crystal, symmetry, system, method, remark, result, measured
InGaMgO4, "R3m, rhombohedral", "point defect Pb_In, substitution level 1/4", r2SCAN, -, substitution energy E_sub 2.74 eV, -
ZnTe(110) slab, "F-43m, cubic", d_slab = 13.1 Å, PBEsol, -, EA 3.75 eV, "ZnTe (zincblende, F-43m): electron affinity = 3.53 eV"
Pb2SSe(11-20) slab, "P3m1, trigonal", d_slab = 7.6 Å, PBEsol, -, ionization potential (IP) 4.64 eV, -
TaRu3(111) slab, "Pm-3m, cubic", d_slab = 4.5 Å, r2SCAN, -, mean distance to the closest neighbouring atom 2.557 Å; film thickness t from the outermost nuclear positions 2.085 Å; separation of the closest pair of atoms 2.557 Å, -
Cs2CdHgCl6, "Fm-3m, cubic", -, PBE, doubtful, hole eff. mass (directional harmonic avg.) 0.579 m0, -
WMoTeSe3, -, 2D sheet, PET-MAD-S 1.6 (machine-learned potential), -, mixing energy relative to isostructural WMoTe4 and WMoSe4 sheets 13.02 meV atom⁻¹, -
SnSi5C6, P31m, -, GFN1-xTB (tight binding), -, calculated maximum gap around the Fermi energy 2.833 eV; calculated energy separation between the highest filled and lowest empty states 2.833 eV, -
Mo3S4SeTe, Cm, "sheet, 2 layers", r2SCAN+D3(BJ), -, cleaving energy 0.46 J m-2, -
CGeSi6, "P3m1, trigonal", "point defect Al_Ge, substitution level 1/4", PBE, -, "near-Fermi-level density of states (DOS, window half-width ≈ 0.4 eV) 0.133 states/eV per atom", -
Na, "Fm-3m, cubic", -, PET-MAD-S 1.6 (machine-learned potential), -, volume per atom 37.6 A^3/atom, "Na (Im-3m): volume = 37.71 Å³/atom (5 K, diffraction)"
Ni4As3Bi(100) slab, "Imm2, orthorhombic", d_slab = 7.3 Å, r2SCAN, -, "near-Fermi-level density of states (DOS, window half-width ≈ 0.2 eV) 0.531 states/eV per atom", -
GaAlN2, P3m1, "(11-20) surface, 6.3 Å film", PBE, -, surface energy per unit area 1.88 J m-2, -
Si2GeSn, "P3m1, trigonal", "point defect Mg_Sn, 11.1% Mg-doped", r2SCAN, -, length of lattice vector a 4.039 Å; lattice parameter c 6.809 Å; average nearest-neighbor distance at the 4-coordinate dopant site 2.566 Å; change in average atomic volume -0.496 %, -
Mg6CdZnO8, "P2/m, monoclinic", -, LDA, -, enthalpy of formation -2.45 eV atom⁻¹, -
L10 PdPt, -, "point defect V_Pt^×, 32-atom simulation cell", PBE, doubtful, "near-Fermi-level density of states (DOS, window half-width ≈ 0.4 eV) 1.571 states/eV per atom", -
SiGeO4, Cmmm, "neutral Ge vacancy, 24-atom cell", PBEsol+D3, "doubtful: the moment doesn't fit the electron count, so bands are partly filled on this k-mesh", total spin moment per cell 3.41 μB; largest single-site spin moment (m_max) 0.586 μB, -
AgPd2AuSn2, P-3m1, "Zn substituting for Au, 1 in 6", PBEsol, -, "near-Fermi-level density of states (DOS, window half-width ≈ 0.4 eV) 0.301 states/eV per atom", -
CaMg2Ni3H9, "P-3m1, trigonal", -, revPBE, -, volume per atom 8.1 A^3/atom, -
CaMgH4(100) slab, "P21/m, monoclinic", d_slab = 17.3 Å, PBE, -, surface energy per unit area 0.70 J m-2, -
HfNiSi2(100) slab, "Pmn21, orthorhombic", d_slab = 3.8 Å, r2SCAN, -, work function Φ 4.45 eV, -
rutile HfO2(001) slab, -, d_slab = 6.4 Å, PBE, -, surface energy per unit area 1.52 J m-2, -
Hf2Zr4Ni3Pt3Ge6, "P-4m2, tetragonal", -, PBEsol, -, density 9.947 g/cm3; mean distance to the closest neighbouring atom 2.575 Å; length of lattice vector a 4.209 Å; lattice parameter c 18.08 Å; average distance from Zr to its 4 nearest neighbors 2.592 Å; average distance from Hf to its 4 nearest neighbors 2.583 Å, -
YScTa2O8, "P2, monoclinic", "point defect Y_i^×, 24-atom simulation cell, with respect to the elemental phases", PBE, doubtful: it includes the strain energy of another functional's geometry, formation enthalpy 3.62 eV, -
Hf3SnO8, "I-42m, tetragonal", -, PBE, -, volume per atom 11.5 A^3/atom, -